Computed values

Pt4Sn in No. 87, (100) surface, t_film = 9.4 Å | vdW-DF2 | work function 5.12 eV
Zr3Fe in No. 63, (100) surface, t_film = 6.5 Å | r2SCAN meta-GGA (remark: doubtful: the cells may be in different spin or electronic states, so their differences needn't come from the stated change) | work function 3.31 eV
Sr2IrO3 in No. 71, (100) surface, t_film = 5.5 Å | r2SCAN+D3(BJ) | work function 3.35 eV
VRu2Ga in Fm-3m, (110) surface, 8.4 Å film | DFT-LDA | work function 4.93 eV
NaCuF3 in No. 62, (001) surface, t_film = 8.1 Å | PBEsol+U (remark: doubtful: the run may have ended in a false, metastable or unconverged electronic or spin state) | work function 5.92 eV
HfCo4Ge6 in No. 121, (001) surface, t_film = 12.8 Å | DFT (PBEsol) | work function 4.98 eV
Ni4Al in No. 87, (001) surface, t_film = 3.5 Å | DFT-LDA | work function 4.92 eV
CrRh2 in No. 139, (110) surface, t_film = 9.4 Å | DFT (PBEsol) | work function 4.88 eV
TiV2C2 in No. 71, (010) surface, t_film = 8.0 Å | HSE06 hybrid DFT | work function 4.02 eV
HfZn2Ga2 in No. 63, (001) surface, t_film = 7.7 Å | DFT (PBEsol) | work function 4.37 eV
Sc3Pd2Al3Si in No. 189, (10-10) surface, t_film = 6.1 Å | r2SCAN+SOC | work function 3.55 eV
TaWCN in No. 187, (11-20) surface, t_film = 4.4 Å | HISS | work function 4.45 eV
Cd5HgO6 in No. 12, (010) surface, t_film = 15.0 Å | r2SCAN meta-GGA | work function 4.84 eV
Sn3AsTe2 in No. 139, (110) surface, t_film = 6.1 Å | HSE06 hybrid DFT | work function 4.56 eV
Ni5GeS2 in No. 139, free-standing 2D crystal, thickness 1 layer | DFT-LDA | work function 5.34 eV
AuAl in Pnma, (100) surface, 9.3 Å film | v2-sregTM | work function 4.31 eV
TaMoS4 in No. 7, free-standing 2D crystal, thickness 1 layer | r2SCAN+D3(BJ) | work function 6.12 eV
Sr3Zn2Sn4, (110) film, about 9 Å thick (on the ordered crystal's own axes), with Si for the outermost Sn | r2SCAN meta-GGA | work function 3.02 eV
ordered LaSe0.8S0.2 in No. 139, (110) surface, t_film = 9.0 Å | DFT-LDA | work function 2.67 eV
La3In2Ga2 in C2/m, (010) surface, 10.4 Å film | BEEF-vdW | work function 3.26 eV
Sr2Ga3 in Fdd2, (100) surface, 13.0 Å film | r2SCAN meta-GGA | work function 2.53 eV
Rb2LaOsO6 in No. 225, (110) surface, t_film = 12.1 Å | HSE06 hybrid DFT | work function 3.67 eV
Sc3Zn4Al2 in No. 12, (010) surface, t_film = 4.3 Å | DFT (PBEsol) (remark: doubtful: the cells may differ in a second way, such as a distortion that only some of them made, so their differences needn't come from the stated change) | work function 4.21 eV
V3Mn in Fm-3m, (110) surface, 4.1 Å film | BLYP | work function 3.66 eV
Ni2Cu3Al3 in No. 189, (10-10) surface, t_film = 16.8 Å | DFT (PBEsol) | work function 4.66 eV
Ti5ZnSb2 in I4/mcm, (101) surface, 4.6 Å film | r2SCAN+SOC | work function 3.88 eV
TaW6, (10-10) film, about 10 Å thick ({541} on the underlying cubic axes) | r2SCAN meta-GGA | work function 4.58 eV
VAu3 in No. 194, (0001) surface, t_film = 9.2 Å | MS1 (remark: not the ground state) | work function 4.72 eV
CdSn4Se5, (001) film, about 15 Å thick ({100} on the underlying cubic axes), with S for the outermost Se | vdW-DF3-opt1 | work function 4.32 eV
Cu2SiS3, film, in (010) orientation,, ~11 Å thick, indexed on the ordered crystal's axes, outermost S replaced by Te | r2SCAN meta-GGA | work function 3.71 eV
face-centered cubic Pd, (111) surface, t_film = 13.4 Å | r2SCAN meta-GGA | work function 5.22 eV; vs experiment: work function = 5.68 eV (single crystal, (111) face, photoelectron threshold yield in ultrahigh vacuum)
Y5PtZn4 in No. 123, (110) surface, t_film = 5.0 Å | DFT (PBEsol) | work function 3.30 eV